Computed values

According to GGA-PBEsol, c-boron nitride (uniaxially strained by +1.2% along [001]) has a lowest optical phonon frequency at Γ (imaginary shown as negative) of 1036 cm⁻¹.
At the GGA-PBEsol level, PtTa5 in No. 12 ((100) biaxial strain, ε = -0.75%) shows a mean atomic volume of 17 Å³/atom.
According to LDA, Sc2H2ClBr3 in P3m1 has a calculated electronic band gap of 2.5 eV.
According to rVV10, PtTe in No. 166 ((0001) biaxial strain, ε = +0.8%) has a mean atomic volume of 25 Å³/atom. Experiment gives unstrained PtTe (R-3m) a volume of 22.65 Å³/atom (diffraction).
At the WC level, AlNi2Pd in No. 123 (remark: doubtful: it includes the strain energy of another functional's geometry) shows a formation energy of -0.5 eV atom⁻¹.
At the HSE06 level, Cs2H4Sr in No. 139 shows a formation energy of -0.3 eV atom⁻¹.
At the LDA level, AlBaGaSe6Si in No. 1 shows a mixing energy relative to BaGa2SiSe6 and BaAl2SiSe6 in the P1 structure of 1.367 meV/atom.
According to HSE06, OTiY in No. 129 has a lowest optical phonon frequency at Γ (imaginary shown as negative) of 104.3 cm⁻¹.